Simulation summary

According to PBEsol+DMFT, Co3 Fe1 Sc4 (100) (#139) (4.3 Å thin film) has a calculated band gap of 0.00 eV.
At the HISS level, the (110) surface of HfMoO4 (I41/amd) (3.5 Å film) shows a calculated band gap of 3.19 eV.
At the HISS level, ordered Sn0.25Ge0.75 (001) (#63) (film thickness: 6.3 Å, termination: H) shows a calculated band gap of 1.96 eV.
According to RS-DDH, chalcopyrite beryllium silicon nitride has a calculated band gap of 5.38 eV.
According to evGW0@r²SCAN, ordered AuN2Te0.5Se0.5 (#1) has a calculated band gap of 2.29 eV.
According to GGA-PBEsol, Ga6 La2 Ni1 (110) (#225) (6.2 Å thin film) has a calculated band gap of 0.00 eV.
According to LDA, Ag5 Se6 Sn1 (010) (#12) (11.6 Å thin film) has a calculated band gap of 0.00 eV.
According to HSE, Ir1 Pt1 Si1 (#216) has a calculated band gap of 0.00 eV.
At the HSE06+D3 level, a freestanding sheet of zirconium tetrafluoride (#68) (1 ML) shows a calculated band gap of 7.93 eV.
At the LDA level, Co1 Ge1 Mn1 (#194) shows a calculated band gap of 0.00 eV.
According to HSE, Bi1 La1 Y1 (100) (#129) (4.6 Å thin film) has a calculated band gap of 0.00 eV.
Measurements on MgWO4 (P2/c) find an optical gap of 4.17 eV (at an unstated temperature, by ultraviolet–visible spectroscopy, on a sample made by solid-state reaction). At the PBE0@PBE level, monoclinic magnesium tungstate (001) (4.9 Å thin film) shows a calculated band gap of 7.03 eV.